{"formula": "HfNbN2", "sg": "P-6m2", "xc": "PBE", "V/N [Å^3/atom]": 11}
{"formula": "rock-salt NaBr", "sg": "Fm-3m", "xc": "PBE", "V/N [Å^3/atom]": 27, "lab value": "volume = 26.65 Å³/atom (305 K, diffraction)"}
{"formula": "GeSi3C3Sn", "sg": "No. 156", "case": "under uniaxial strain of -0.8% in the [11-20] direction", "xc": "PBE+D3(BJ)", "V/N [Å^3/atom]": 14}
{"formula": "CoNiGeSi", "sg": "No. 4", "case": "-0.5% (010) biaxial strain", "xc": "SevenNet-0 (machine-learned potential)", "V/N [Å^3/atom]": 12}
{"formula": "PbSiGe2", "sg": "P-4m2", "xc": "revPBE", "V/N [Å^3/atom]": 28}
{"formula": "Sr3HfTi2O9", "sg": "No. 123", "case": "at a pressure of 4 GPa", "xc": "r2SCAN", "V/N [Å^3/atom]": 12}
{"formula": "NaCuHBr2", "sg": "Pmmm", "case": "at 5 GPa", "xc": "PET-OMat-S (machine-learned potential)", "V/N [Å^3/atom]": 17}
{"formula": "Cd4MnSe5", "sg": "No. 160", "case": "at a pressure of 2 GPa", "xc": "revPBE", "V/N [Å^3/atom]": 29}